DFT results

r²SCAN+rVV10 gives orthorhombic K4AmP2S8 (Ibam, No. 72) a volume of 25.2 Å³ per atom. r²SCAN+rVV10 gives monoclinic C8H12N2O3 (P2_1, No. 4) a volume of 8.0 Å³ per atom. r²SCAN+rVV10 gives monoclinic (ClO2)SbF6 (P2/c, No. 13) a volume of 13.9 Å³ per atom. In the lab, it shows a volume of 14.86 Å³/atom (100 K, diffraction). r2SCAN predicts that tetragonal BaAu11 (I4_1/amd, No. 141) has a volume of 20.2 Å³ per atom. r²SCAN+U predicts that trigonal CsBaNpBr6 (P-31c, No. 163) has a volume of 47.2 Å³ per atom. r2SCAN gives rhombohedral YScMg2Ag4 (R-3m, No. 166) a volume of 20.0 Å³ per atom. r2SCAN gives tetragonal Ca2Pt4GeAs3 (P-4m2, No. 115) a volume of 19.1 Å³ per atom. r²SCAN+rVV10 gives trigonal K3AgCu2Br8 (P-3m1, No. 164) a volume of 30.3 Å³ per atom.